Computed values

PbSn$_2$GeSe$_2$Te$_2$ (No. 6) by LDA -> bulk modulus 34 GPa
VMg$_3$O$_4$ (No. 13), -3.6% biaxial strain parallel to (100), zero out-of-plane strain by mTASK -> net magnetic moment 0.0 μB per atom
ZnRuTi$_2$ (No. 123), ε_[001] = +1%, uniaxial by HSE06 -> volume 15 Å³ per atom
BeAg2SiS4 (I-4) by r2SCAN+SOC -> mean electron effective mass 0.26 electron masses
AuPrSi (No. 186) by PBEsol -> formation energy -0.8 eV per atom
BaRhAsO6 (P312) by PBEsol -> lowest optical phonon at the zone centre (negative if imaginary) 90.01 cm⁻¹
In2Ga2S3Se (Cm) by r2SCAN+D3(BJ) -> shortest distance from Ga to its first shell of neighbours 2.305 Å, longest distance from Ga to its first shell of neighbours 2.620 Å
ZnTe (No. 181), (11$\bar{2}$0) plane strained biaxially by -2.4% by WC (remark: without LO-TO splitting) -> highest zone-center phonon frequency 235 cm⁻¹ [experiment: unstrained ZnTe (F-43m): highest zone-centre phonon = 176.8 cm⁻¹ (inelastic neutron scattering at room temperature)]
Sc$_2$S$_2$Te (No. 71) by r²SCAN -> formation energy -1.9 eV per atom
Ga$_3$Ru$_4$Zr (No. 123) by LDA -> formation energy -0.5 eV per atom
Cs2KCo3Se6 (C2/m) by MACE-MPA-0 (machine-learned potential) (remark: without LO-TO splitting) -> highest zone-center phonon frequency 236 cm⁻¹
CdCu$_2$SiS$_4$ (No. 7), in the Cu$_2$ZnSiS$_4$ lattice by r²SCAN (remark: without LO-TO splitting) -> highest zone-center phonon frequency 554 cm⁻¹